* CSi3 (space group No. 160), (0001) in-plane biaxial strain of +1.2%: PBEsol volume 14.6 Å³/atom
* Li8SnO6 (octalithium stannate) (space group No. 148): PET-OMAD-S (machine-learned potential) volume 8.7 Å³/atom; vs observed: volume = 8.77 Å³/atom (diffraction)
* Co2Fe (space group No. 12), +0.75% axial strain in the [001] direction: SevenNet-0 (machine-learned potential) volume 11.2 Å³/atom
* Zn4Te3S (space group Cm), P1 order with 46% unlike pairs: Stillinger-Weber (force field) volume 26.1 Å³/atom
* GeO4Ti (space group No. 65), at 5 GPa: rigid-ion Morse (force field) volume 9.7 Å³/atom
* SSeZn2 (space group No. 46): optB88-vdW volume 21.5 Å³/atom
* 2H-tungsten diselenide, (0001) in-plane biaxial strain of -1%: LDA volume 19.2 Å³/atom; vs observed: unstrained WSe2 (P63/mmc): volume = 20.26 Å³/atom (diffraction)
* As2BeTeY2 (space group No. 187): r2SCAN volume 29.6 Å³/atom
* PSbZn3 (space group No. 25), (001) in-plane biaxial strain of +1.2%: LDA volume 20.3 Å³/atom
* AuCuSn2 (space group No. 164): PBEsol volume 20.3 Å³/atom
* GaInP2 (space group No. 31): PBEsol volume 22.6 Å³/atom
* MoN3Ti2 (space group No. 71), at 8 GPa: MACE-MPA-0 (machine-learned potential) volume 9.5 Å³/atom
* gamma-CuTi-type AgZr, (100) in-plane biaxial strain of -0.5%: r2SCAN volume 19.9 Å³/atom; vs observed: unstrained AgZr (P4/nmm): volume = 19.85 Å³/atom (diffraction)
* Au3Sn3Si (space group Cm): r2SCAN volume 22.7 Å³/atom
* O8SiSn3 (space group No. 10): PBEsol volume 11.0 Å³/atom
* CoFeO2 (space group No. 164): PET-OMat-S (machine-learned potential) volume 10.2 Å³/atom
* Cd3HgS3Se (space group No. 156): PBE volume 27.1 Å³/atom
* AuGeSc (space group No. 186), (11-20) in-plane biaxial strain of +2%: PET-OMAD-S (machine-learned potential) volume 18.5 Å³/atom; vs observed: unstrained AuGeSc (P63mc): volume = 18.34 Å³/atom (diffraction)
* MoS2Se2W (space group No. 6): PBE+D3(BJ) volume 18.6 Å³/atom
* SiSn (space group No. 166), (11-20) in-plane biaxial strain of +2%: PBE volume 29.0 Å³/atom
* CoHfPZr (space group No. 6): LDA volume 15.6 Å³/atom
* Bi3SbTe6 (space group No. 160), (0001) in-plane biaxial strain of -2%: LDA volume 32.1 Å³/atom
* CsCl-type nickel monoaluminide, (111) in-plane biaxial strain of -1.5%: PBEsol volume 11.5 Å³/atom; vs observed: unstrained NiAl (Pm-3m): volume = 11.96 Å³/atom (diffraction)
* MoN2W (space group No. 164), (0001) in-plane biaxial strain of +1%: PET-OMat-S (machine-learned potential) volume 10.3 Å³/atom